Hf₂CoNi₆ [C2/m], (001) surface, slab thickness = 17.8 Å; r2SCAN meta-GGA; average nearest-neighbour interatomic distance 2.443 Å; slab thickness between the outermost nuclei 16.06 Å; minimum nearest-neighbour distance 2.322 Å
TiZn [P4/mmm], (101) surface, slab thickness = 9.0 Å; r2SCAN meta-GGA; work function Φ 4.39 eV
MgY₅Sc₄ [P4/mmm], (110) surface, slab thickness = 7.3 Å; GGA-PBEsol; average DOS within approximately ±0.2 eV of the Fermi level 2.247 states/eV per atom
Y2VAsO8 [I-4m2], (100) surface, 7.1 Å film; HSE06 hybrid DFT; calculated direct gap E_g,dir 5.254 eV
PdSn4 [P4/nbm]; DFT-LDA (remark: doubtful: it includes the strain energy of another functional's geometry); formation energy from the elements -0.28 eV per atom [expt.: PdSn4 (Ccce): formation enthalpy = -135 kJ/mol]
scandium(III) telluride (Sc₂Te₃) [R3̄]; r2SCAN+SOC (remark: doubtful: the gap is so narrow that the bands may be inverted); m_e* 0.94 m0
Mg₃CoF₈ [C2/m]; MACE-MPA-0 (machine-learned potential); V/N 11.7 Å3/atom
VCo₃Ni₄ [I4/mmm]; GGA-PBEsol (remark: without LO-TO splitting); top zone-centre optical mode 284 cm-1
La₂CoAg [P2₁/m]; HSE06 hybrid DFT; calculated bandgap energy 0.00 eV
MgZn₃Ga₂P₂N₈ [P1]; PET-OMAD-S+D3(BJ) (machine-learned potential); formation energy from the elements -0.71 eV per atom
Ge₅Si₂C₉ [P1], tin substitutional on germanium (Sn_Ge) (site 2 of 5), 1/15 substitution; GGA-PBEsol; average DOS within approximately ±0.4 eV of the Fermi level 0.173 states/eV per atom
WMo₂Se₄Te₂, arsenic substitutional on selenium (As_Se) (site 2 of 4) in a sheet, 1/12 substitution; MS0; calculated widest gap in the density of states around E_F 1.298 eV; calculated energy separation between the highest filled and lowest empty states 0.000 eV
Ga3Al3P4As2 [Pm], neutral Al vacancy (site 3 of 3), 24-atom cell; DD-r2SCANH (remark: doubtful: the moment doesn't fit the electron count, so bands are partly filled on this k-mesh); calculated widest gap in the density of states around E_F 1.150 eV; calculated energy separation between the highest filled and lowest empty states 0.000 eV; net μ_spin per cell 1.5 μB; highest spin moment of any atom 0.334 μB
In2NbVO8 [I-4]; HSE06 hybrid DFT; formation energy from the elements -2.19 eV per atom
Y4Ir3Cu [P4/mmm]; r2SCAN meta-GGA; average DOS within approximately ±0.4 eV of the Fermi level 0.482 states/eV per atom
Ba2SrZn [P4mm]; r2SCAN meta-GGA; formation energy from the elements -0.08 eV per atom
Hf₂CuGe₂ [C2/m]; r2SCAN meta-GGA; formation energy from the elements -0.59 eV per atom
Hf₃TiN₄ [P4/mmm], oxygen substitutional on nitrogen (O_N) (next to 2 Hf and 4 Ti), 1/16 substitution; SevenNet-0 (machine-learned potential); substitution energy E_sub -1.00 eV
TiIrGe [Pnma], (001) surface, slab thickness = 11.0 Å; GGA-PBEsol; surface energy σ 2.37 J/m²
Sc₂HfPd₃Ge₃ [Amm2]; r2SCAN meta-GGA; average DOS within approximately ±0.2 eV of the Fermi level 0.565 states/eV per atom
Mg₁₁AuZn₂Ga₂ [P1], near configuration; r2SCAN meta-GGA; average DOS within approximately ±0.4 eV of the Fermi level 0.345 states/eV per atom
CaScSe2 [P4/mmm], (110) surface, 11.2 Å film; r2SCAN meta-GGA (remark: doubtful); average DOS within approximately ±0.2 eV of the Fermi level 0.451 states/eV per atom
MgHgPbSiP₄ [I4̄]; r2SCAN meta-GGA; Debye temperature from elastic constants 287.8 K
Ge₆Si₃C [Cm], tin substitutional on germanium (Sn_Ge) (site 3 of 6), 1/18 substitution; MVS; average DOS within approximately ±0.4 eV of the Fermi level 0.046 states/eV per atom